Simulation summary

At the DFT-PBE level, wurtzite ZnS (P63mc) (-0.8% biaxial strain in the (0001) plane) shows a cell volume per atom of 20 Å3/atom. In experiments on unstrained ZnS (P63mc), the volume is 19.81 Å³/atom (diffraction).

According to PET-MAD-S 1.6 (machine-learned potential), tetragonal ordered Sc0.5In0.5N (P-4m2) has a cell volume per atom of 15 Å3/atom.

According to PET-OMAD-S (machine-learned potential), rock-salt CsF has a cell volume per atom of 26 Å3/atom. As measured, CsF (Fm-3m) has a volume of 27.11 Å³/atom (diffraction).

At the MACE-MPA-0 (machine-learned potential) level, α-Ti (P63/mmc) shows a cell volume per atom of 17 Å3/atom. Experimentally, Ti (P63/mmc) has a volume of 17.64 Å³/atom (diffraction).

At the vdW-DF-cx level, zinc-blende CdSe (F-43m) shows a cell volume per atom of 29 Å3/atom. In the lab, CdSe (P63mc) shows a volume of 28.05 Å³/atom (diffraction).

According to PET-OMAD-S (machine-learned potential), ScAu (R-3m) has a cell volume per atom of 19 Å3/atom. In experiments on ScAu (Pm-3m), the volume is 19.14 Å³/atom (diffraction).

According to DFT-r2SCAN, tetragonal TaRuRhAl (P4mm) has a cell volume per atom of 15 Å3/atom.

At the DFT-PBE level, B2 CoAl (Pm-3m) shows a cell volume per atom of 12 Å3/atom.

According to DFT-PBE, Nb (Im-3m) has a cell volume per atom of 18 Å3/atom. Experiment gives Nb (Im-3m) a volume of 18.56 Å³/atom (diffraction).

At the DFT-PBEsol level, bcc Na shows a cell volume per atom of 36 Å3/atom. Experimentally, it has a volume of 37.98 Å³/atom (78 K, diffraction).

According to DFT-r2SCAN, trigonal GaBNP (P3m1) ((0001)-plane biaxial strain: -1.5%) has a cell volume per atom of 11 Å3/atom.

At the DFT (LDA) level, cubic TaRuSb (F-43m) shows a cell volume per atom of 19 Å3/atom.